Calculated properties

According to first-order quasi-harmonic phonons in HSE06 (with r2SCAN's k-mesh correction), phosphorus oxynitride (space group I41/a) has a HSE06 volume at 300 K including vibrational effects of 16.54 A^3/atom and a fraction of the positive expansion contribution compensated by NTE modes (mode Grüneisen parameter γ_i < 0) at 300 K, calculated with HSE06 of 24 %.
At the first-order quasi-harmonic phonons in HSE06 (with r2SCAN's k-mesh correction) level, CoLaO6Te (space group P6322) shows a HSE06 volume at 300 K including vibrational effects of 12.90 A^3/atom and a fraction of the positive expansion contribution compensated by NTE modes (mode Grüneisen parameter γ_i < 0) at 300 K, calculated with HSE06 of 3 %.
In experiments on GeO2 (P42/mnm), the volume is 9.26 Å³/atom (diffraction). According to first-order quasi-harmonic phonons in HSE06 (with r2SCAN's k-mesh correction), rutile GeO2 (space group P42/mnm) has a HSE06 volume at 300 K including vibrational effects of 9.36 A^3/atom and a fraction of the positive expansion contribution compensated by NTE modes (mode Grüneisen parameter γ_i < 0) at 300 K, calculated with HSE06 of 1 %.
According to first-order quasi-harmonic phonons in HSE06 (with r2SCAN's k-mesh correction), PdTl (space group P63/mmc) has a HSE06 volume at 300 K including vibrational effects of 22.04 A^3/atom and a fraction of the positive expansion contribution compensated by NTE modes (mode Grüneisen parameter γ_i < 0) at 300 K, calculated with HSE06 of 4 %.
According to first-order quasi-harmonic phonons in HSE06 (with r2SCAN's k-mesh correction), praseodymium borate (space group P-1) has a HSE06 volume at 300 K including vibrational effects of 12.91 A^3/atom and a fraction of the positive expansion contribution compensated by NTE modes (mode Grüneisen parameter γ_i < 0) at 300 K, calculated with HSE06 of 1 %.
In the lab, TiO2 (P42/mnm) shows a volume of 10.39 Å³/atom (diffraction) and a linear thermal expansion coefficient of 9.366 10⁻⁶/K (along c, 298.15 K, synchrotron powder X-ray diffraction). In the lab, TiO2 (phase not stated) shows a linear thermal expansion coefficient of 6.86 10⁻⁶/K (in the basal plane, 300 K). At the first-order quasi-harmonic phonons in HSE06 (with r2SCAN's k-mesh correction) level, titania-II shows a HSE06 volume at 300 K including vibrational effects of 10.21 A^3/atom, a linear thermal expansion coefficient along the a axis at 300 K (HSE06) of 6.2 ×10⁻⁶ K⁻¹, a coefficient of linear thermal expansion α_b along b at 300 K calculated with the HSE06 hybrid functional of 5.0 ×10⁻⁶ K⁻¹, a HSE06 linear thermal expansivity parallel to c at T = 300 K of 8.8 ×10⁻⁶ K⁻¹, a fraction of the positive expansion contribution compensated by NTE modes (mode Grüneisen parameter γ_i < 0) at 300 K, calculated with HSE06 of 1 % and a largest principal thermal expansion coefficient α_max (HSE06, 300 K) of 8.8 ×10⁻⁶ K⁻¹.
At the hybrid HSE06, at 300 K with vibrations level, ZrV(BO3)2 (space group R-3) shows a HSE06 volume at 300 K including vibrational effects of 10.24 A^3/atom.
When ZrO2 (P21/c) is measured, the volume is 11.74 Å³/atom (diffraction). According to first-order quasi-harmonic phonons in HSE06 (with r2SCAN's k-mesh correction), anatase-type zirconium dioxide has a HSE06 volume at 300 K including vibrational effects of 14.31 A^3/atom and a fraction of the positive expansion contribution compensated by NTE modes (mode Grüneisen parameter γ_i < 0) at 300 K, calculated with HSE06 of 44 %.
At the first-order quasi-harmonic phonons in HSE06 (with r2SCAN's k-mesh correction) level, BNiTi (space group Cmcm) shows a HSE06 volume at 300 K including vibrational effects of 10.43 A^3/atom and a fraction of the positive expansion contribution compensated by NTE modes (mode Grüneisen parameter γ_i < 0) at 300 K, calculated with HSE06 of 0.00 %.
At the first-order quasi-harmonic phonons in HSE06 (with r2SCAN's k-mesh correction) level, BGa2N8P3 (space group R3) shows a HSE06 volume at 300 K including vibrational effects of 10.06 A^3/atom, a fraction of the positive expansion contribution compensated by NTE modes (mode Grüneisen parameter γ_i < 0) at 300 K, calculated with HSE06 of 3 %, a linear thermal expansion coefficient along the a axis at 300 K (HSE06) of 1.5 ×10⁻⁶ K⁻¹, a coefficient of linear thermal expansion α_b along b at 300 K calculated with the HSE06 hybrid functional of 1.5 ×10⁻⁶ K⁻¹, a HSE06 linear thermal expansivity parallel to c at T = 300 K of 2.6 ×10⁻⁶ K⁻¹ and a minimum linear thermal expansion coefficient over all directions at 300 K (HSE06) of 1.5 ×10⁻⁶ K⁻¹.
According to first-order quasi-harmonic phonons in HSE06 (with r2SCAN's k-mesh correction), La3Ge6N11 (space group P4bm) has a HSE06 volume at 300 K including vibrational effects of 14.28 A^3/atom and a fraction of the positive expansion contribution compensated by NTE modes (mode Grüneisen parameter γ_i < 0) at 300 K, calculated with HSE06 of 4 %.
In experiments on CuLaO2 (R-3m), the volume is 18.10 Å³/atom (diffraction). At the first-order quasi-harmonic phonons in HSE06 (with r2SCAN's k-mesh correction) level, CuLaO2 (space group P63/mmc) shows a HSE06 volume at 300 K including vibrational effects of 18.20 A^3/atom and a fraction of the positive expansion contribution compensated by NTE modes (mode Grüneisen parameter γ_i < 0) at 300 K, calculated with HSE06 of 27 %.
According to first-order quasi-harmonic phonons in HSE06 (with r2SCAN's k-mesh correction), B2C14Ca (space group Fmm2) has a HSE06 volume at 300 K including vibrational effects of 11.76 A^3/atom and a fraction of the positive expansion contribution compensated by NTE modes (mode Grüneisen parameter γ_i < 0) at 300 K, calculated with HSE06 of 17 %.
As measured, AgGaO2 (Pna21) has a volume of 13.59 Å³/atom (293 K, diffraction). At the first-order quasi-harmonic phonons in HSE06 (with r2SCAN's k-mesh correction) level, α-silver gallium oxide (space group R-3m) shows a HSE06 volume at 300 K including vibrational effects of 12.17 A^3/atom, a linear thermal expansion coefficient along the a axis at 300 K (HSE06) of 10.2 ×10⁻⁶ K⁻¹, a coefficient of linear thermal expansion α_b along b at 300 K calculated with the HSE06 hybrid functional of 10.2 ×10⁻⁶ K⁻¹, a HSE06 linear thermal expansivity parallel to c at T = 300 K of 4.4 ×10⁻⁶ K⁻¹, a fraction of the positive expansion contribution compensated by NTE modes (mode Grüneisen parameter γ_i < 0) at 300 K, calculated with HSE06 of 5 % and a largest principal thermal expansion coefficient α_max (HSE06, 300 K) of 10.2 ×10⁻⁶ K⁻¹.
At the first-order quasi-harmonic phonons in HSE06 (with r2SCAN's k-mesh correction) level, BaGe3O17Si2Y4 (space group P21/m) shows a HSE06 volume at 300 K including vibrational effects of 14.10 A^3/atom and a fraction of the positive expansion contribution compensated by NTE modes (mode Grüneisen parameter γ_i < 0) at 300 K, calculated with HSE06 of 12 %.
According to first-order quasi-harmonic phonons in HSE06 (with r2SCAN's k-mesh correction), La2N10OSi6Sr (space group P4bm) has a HSE06 volume at 300 K including vibrational effects of 12.61 A^3/atom and a fraction of the positive expansion contribution compensated by NTE modes (mode Grüneisen parameter γ_i < 0) at 300 K, calculated with HSE06 of 3 %.
According to first-order quasi-harmonic phonons in HSE06 (with r2SCAN's k-mesh correction), LiN3Ti2 (space group Immm) has a HSE06 volume at 300 K including vibrational effects of 9.32 A^3/atom and a fraction of the positive expansion contribution compensated by NTE modes (mode Grüneisen parameter γ_i < 0) at 300 K, calculated with HSE06 of 0.00 %.
At the first-order quasi-harmonic phonons in HSE06 (with r2SCAN's k-mesh correction) level, Ga3S6Sc (space group P-31c) shows a HSE06 volume at 300 K including vibrational effects of 29.84 A^3/atom and a fraction of the positive expansion contribution compensated by NTE modes (mode Grüneisen parameter γ_i < 0) at 300 K, calculated with HSE06 of 0.00 %.
According to first-order quasi-harmonic phonons in HSE06 (with r2SCAN's k-mesh correction), O21Sc4Si6Y2 (space group C2) has a HSE06 volume at 300 K including vibrational effects of 12.03 A^3/atom and a fraction of the positive expansion contribution compensated by NTE modes (mode Grüneisen parameter γ_i < 0) at 300 K, calculated with HSE06 of 18 %.
According to first-order quasi-harmonic phonons in HSE06 (with r2SCAN's k-mesh correction), CaO6Pt3 (space group Cmmm) has a HSE06 volume at 300 K including vibrational effects of 11.80 A^3/atom, a fraction of the positive expansion contribution compensated by NTE modes (mode Grüneisen parameter γ_i < 0) at 300 K, calculated with HSE06 of 2 %, a linear thermal expansion coefficient along the a axis at 300 K (HSE06) of 5.1 ×10⁻⁶ K⁻¹, a coefficient of linear thermal expansion α_b along b at 300 K calculated with the HSE06 hybrid functional of 5.2 ×10⁻⁶ K⁻¹, a HSE06 linear thermal expansivity parallel to c at T = 300 K of 3.9 ×10⁻⁶ K⁻¹ and a minimum linear thermal expansion coefficient over all directions at 300 K (HSE06) of 3.9 ×10⁻⁶ K⁻¹.
In experiments on ZnF2 (P42/mnm), the volume is 11.56 Å³/atom (293 K, diffraction) and the linear thermal expansion coefficient is 11.3 10⁻⁶/K (along c, 300 K). In experiments on ZnF2 (rutile, P42/mnm), the linear thermal expansion coefficient is 8.7 10⁻⁶/K (in the basal plane, 298 K). According to first-order quasi-harmonic phonons in HSE06 (with r2SCAN's k-mesh correction), α-PbO2-type zinc difluoride has a HSE06 volume at 300 K including vibrational effects of 11.75 A^3/atom, a fraction of the positive expansion contribution compensated by NTE modes (mode Grüneisen parameter γ_i < 0) at 300 K, calculated with HSE06 of 2 %, a linear thermal expansion coefficient along the a axis at 300 K (HSE06) of 15.5 ×10⁻⁶ K⁻¹, a coefficient of linear thermal expansion α_b along b at 300 K calculated with the HSE06 hybrid functional of 11.9 ×10⁻⁶ K⁻¹, a HSE06 linear thermal expansivity parallel to c at T = 300 K of 7.5 ×10⁻⁶ K⁻¹ and a minimum linear thermal expansion coefficient over all directions at 300 K (HSE06) of 7.5 ×10⁻⁶ K⁻¹.
At the first-order quasi-harmonic phonons in HSE06 (with r2SCAN's k-mesh correction) level, BeO8Si2Zn3 (space group R3) shows a HSE06 volume at 300 K including vibrational effects of 11.56 A^3/atom and a fraction of the positive expansion contribution compensated by NTE modes (mode Grüneisen parameter γ_i < 0) at 300 K, calculated with HSE06 of 34 %.
According to first-order quasi-harmonic phonons in HSE06 (with r2SCAN's k-mesh correction), PmPd4Hg (space group F-43m) has a HSE06 volume at 300 K including vibrational effects of 18.54 A^3/atom and a fraction of the positive expansion contribution compensated by NTE modes (mode Grüneisen parameter γ_i < 0) at 300 K, calculated with HSE06 of 0.00 %.
At the first-order quasi-harmonic phonons in HSE06 (with r2SCAN's k-mesh correction) level, GaSiPN4 (space group R-3) shows a HSE06 volume at 300 K including vibrational effects of 10.83 A^3/atom, a fraction of the positive expansion contribution compensated by NTE modes (mode Grüneisen parameter γ_i < 0) at 300 K, calculated with HSE06 of 11 %, a linear thermal expansion coefficient along the a axis at 300 K (HSE06) of 0.9 ×10⁻⁶ K⁻¹, a coefficient of linear thermal expansion α_b along b at 300 K calculated with the HSE06 hybrid functional of 0.9 ×10⁻⁶ K⁻¹, a HSE06 linear thermal expansivity parallel to c at T = 300 K of 2.4 ×10⁻⁶ K⁻¹ and a minimum linear thermal expansion coefficient over all directions at 300 K (HSE06) of 0.9 ×10⁻⁶ K⁻¹.